First-principles data

With r²SCAN+U, we obtain for monoclinic Al1 Be1 Mn1 O4 [P2_1, no. 4] a bulk modulus of 208 GPa.
With r²SCAN+U, we obtain for monoclinic F6 H2 Mg1 Mn1 [P2_1/c, no. 14] a bulk modulus of 17 GPa.
Calculations on norsethite BaMg(CO3)2 [R-3c, no. 167] with DFT-r2SCAN yield a bulk modulus of 75 GPa. Measurements on it find a bulk modulus of 66.2 GPa (single crystal, single-crystal X-ray diffraction in a diamond-anvil cell).
With DFT-r2SCAN, we obtain for Sr2Al2O5 [Ima2] a bulk modulus of 140 GPa.
With DFT-r2SCAN, we obtain for tetragonal In3 Zr2 [P4/m, no. 83] a bulk modulus of 94 GPa.
With DFT-r2SCAN, we obtain for trigonal B1 F4 Na1 [P3_121, no. 152] a bulk modulus of 28 GPa.
Calculations on orthorhombic Eu1 Ga1 Ni1 [Pnma, no. 62] with DFT-r2SCAN yield a bulk modulus of 71 GPa.
Calculations on MgPtAu4 [P-6] with DFT-r2SCAN yield a bulk modulus of 149 GPa.